DFT results

Rb2TlGe3F9 in No. 156 by DFT-r2SCAN → enthalpy of formation -2.42 eV per atom
Ca3Pt in No. 62 by DFT-r2SCAN → enthalpy of formation -0.64 eV per atom
rubidium niobate in No. 57 by DFT-r2SCAN → enthalpy of formation -2.62 eV per atom
TiCo2Rh in P4/mmm by DFT-r2SCAN → enthalpy of formation -0.37 eV per atom
antimony telluroiodide in No. 156 by rev-vdW-DF2 → enthalpy of formation -0.24 eV per atom [measured: SbTeI (C2/m): formation enthalpy = -55.9 kJ/mol, or -0.193 eV per atom (at 298 K, by electromotive force measurements)]
LaB2C2 in No. 127 by DFT-r2SCAN → enthalpy of formation -0.53 eV per atom
CuGaGeTe4 in No. 82 by r2SCAN+rVV10 → enthalpy of formation -0.21 eV per atom
MAX-phase Ti2GaN by DFT-r2SCAN → enthalpy of formation -1.33 eV per atom
CsAsH2 in P4/mbm by r2SCAN+rVV10 → enthalpy of formation -0.34 eV per atom
Cs2P2S6 in No. 71 by r2SCAN+rVV10 → enthalpy of formation -0.85 eV per atom
LaSb5O12 in No. 166 by DFT-r2SCAN → enthalpy of formation -1.88 eV per atom
germanium diphosphide in No. 205 by DFT-r2SCAN → enthalpy of formation 0.08 eV per atom